VTi$_{2}$ZrO$_{8}$ (Cm, #8) | r²SCAN | formation energy from the elements: -3.25 eV atom⁻¹
InSbSTe$_{2}$, 2D form | GGA-PBE | average nearest-neighbor distance ⟨d$_{NN}$⟩: 2.877 Å | z$_{max}$ − z$_{min}$ of the atomic positions: 6.989 Å | cell length a: 4.145 Å | average In-site bond length (3 nearest neighbors): 2.635 Å
L12 Pt$_{3}$In | MACE-MPA-0 (machine-learned potential) | longitudinal sound velocity v$_{l}$ (polycrystalline): 3.921 km/s | v$_{t}$ (polycrystal): 1.844 km/s | Debye temperature from elastic constants: 241.9 K [observed: Debye temperature = 272 K (Cu3Au type, calorimetric, extrapolated to 0 K)]
AuPd (R-3m, #166), +1% equibiaxial strain in (0001), other strain components zero | GGA-PBE (remark: doubtful) | D(E) averaged from about 0.2 eV below to about 0.2 eV above E$_{F}$: 0.650 states/eV per atom
lanthanum pyrosilicate (Fd-3m, #227), ε = -2.4% along [001], all other strain components zero | MACE-MPA-0+D3(BJ) (machine-learned potential) (remark: without LO-TO splitting) | highest optical phonon frequency at Γ: 701 cm⁻¹
zirconium mononitride (P6$_{3}$/mmc, #194) | PET-OMat-S (machine-learned potential) | compression modulus: 230 GPa [observed: ZrN (Fm-3m): bulk modulus = 248 GPa]
tungsten disulphide, 2D form | GGA-PBE | ionization potential (IP): 5.69 eV
ordered TlGaSe$_{0.5}$Te$_{1.5}$ (Pma2, #28) | revPBE (remark: doubtful: it includes the strain energy of another functional's geometry) | total energy with respect to the Fmm2-ordered phase: 0.934 meV/atom
ordered Cd$_{0.5}$Zn$_{0.5}$Se (R3m, #160), +1.5% isotropic strain within the (0001) plane | SevenNet-l3i5 (machine-learned potential) | cell volume per atom: 27.2 Å³/atom
MnB2 (P6/mmm), -0.8% biaxial strain in the (0001) plane | GGA-PBEsol | computed band-gap energy: 0.00 eV [observed: unstrained MnB2 (P6/mmm): band gap = 0 eV (a metal, no gap)]
cubic zinc(II) sulfide, -1.2% isotropic strain within the (001) plane | GW (G0W0@LDA) | computed band-gap energy: 3.40 eV [observed: unstrained ZnS (zinc blende, F-43m): band gap = 3.68 eV (direct, bulk)]
VZr$_{2}$HfN$_{4}$ (Pmm2, #25), +2.4% axial strain in the [010] direction | r²SCAN | magnetization M: 0.27 μB per atom
GaB$_{2}$P$_{3}$ (I-4m2, #119) | GGA-PBE | directionally averaged hole effective mass (harmonic mean): 0.261 m₀
PbFCl-type zirconium oxide sulfide, +1.5% isotropic strain within the (001) plane | GGA-PBEsol | electron effective mass m*: 0.43 m₀
dhcp palladium | PET-OMat-S (machine-learned potential) | frequency of the lowest Γ-point optical mode (negative values denote imaginary frequencies): 52.05 cm⁻¹
Sr3Nb2VO9 (P-3m1) | r²SCAN | largest single-site spin moment (m$_{max}$): 2.230 μ_B